Computed values

Task: estimate the PBE result for Nb2HfCN2 (space group P3m1) (-2% (11-20) biaxial strain).
Answer: density of states within about 0.2 eV of the Fermi energy 0.397 states/eV per atom

Task: estimate the r2SCAN+rVV10 result for Al7Au3Lu (space group R-3c).
Answer: density of states within about 0.4 eV of the Fermi energy 0.178 states/eV per atom

Task: estimate the r2SCAN result for NiPdCoRu (space group Pmmm).
Answer: density of states within about 0.2 eV of the Fermi energy 0.440 states/eV per atom, average electron speed at the Fermi level 4.916 10⁵ m/s, spin polarization P close to the Fermi level -28.85 % and highest spin moment of any atom 2.255 μB

Task: estimate the PBE result for RuGa2 (space group P4/mmm).
Answer: lowest zone-centre optic mode frequency (negative when imaginary) 119.0 cm^-1

Q: What does PBE give for Ti2NbGe6 (space group C222)?
A: The enthalpy of formation is -0.40 eV atom⁻¹.

Experimentally, unstrained GaAs (cubic, F-43m) has an electron mass of 0.067 m_e (300 K).
Q: What does r2SCAN give for 2H-gallium monoarsenide (uniaxial [11-20] strain of -2.25%)?
A: The electron effective mass m* is 0.06 m_0.

Q: What does PBE give for Ta3SbO10 (space group P4mm) (under 6 GPa)?
A: The volume is 18.2 Å3/atom.

Experiment gives SrH2 (Pnma) a = 6.361, b = 3.857, c = 7.303 Å (293 K, diffraction, on the paper's own axes). Experiment gives unstrained SrH2 (distorted PbCl2 type, Pnma) a density of 3.27 g/cm³.
Task: estimate the PBE result for orthorhombic strontium dihydride (-3.6% (001) biaxial strain).
Answer: a-axis length 6.135 angstrom, unit-cell edge length b 3.720 angstrom, c-axis length 7.468 angstrom, density 3.493 g cm⁻³, mean nearest-neighbor separation 2.467 angstrom and d_min(H–first shell) 2.400 angstrom